{"compound": "C24H20Si", "space_group": "P-421c", "system": "+1% biaxial strain in the (110) plane", "experiment": "unstrained C24H20Si (P-421c): volume 10.29 Å³/atom (293 K, diffraction)", "method": "r2SCAN+D3(BJ)-ATM", "mean atomic volume [Å³ per atom]": 9.7}
{"compound": "rock-salt CdTe", "system": "+1.5% biaxial strain parallel to (110)", "experiment": "unstrained CdTe (F-43m): volume 34.01 Å³/atom (diffraction)", "method": "AM05", "mean atomic volume [Å³ per atom]": 27.7}
{"compound": "Sn2SrTe3", "space_group": "No. 164", "method": "rVV10+SOC", "mean atomic volume [Å³ per atom]": 35.5}
{"compound": "CdMg2I6", "space_group": "No. 12", "method": "r2SCAN+D3(BJ)", "mean atomic volume [Å³ per atom]": 35.1}
{"compound": "Ag3K3SbAs", "space_group": "No. 160", "system": "under an applied pressure of 6 GPa", "method": "DFT-PBEsol", "mean atomic volume [Å³ per atom]": 24.1}
{"compound": "Ge3C2", "space_group": "No. 119", "system": "under an applied pressure of 6 GPa", "method": "rev-vdW-DF2", "mean atomic volume [Å³ per atom]": 13.5}
{"compound": "VCrRbCl6", "space_group": "No. 163", "method": "MACE-MPA-0 (machine-learned potential)", "mean atomic volume [Å³ per atom]": 29.4}
{"compound": "Hf4SnS7Se3", "space_group": "P3m1", "system": "+2.4% uniaxial strain along [11-20]", "method": "PET-OMat-S+D3(BJ) (machine-learned potential)", "mean atomic volume [Å³ per atom]": 22.9}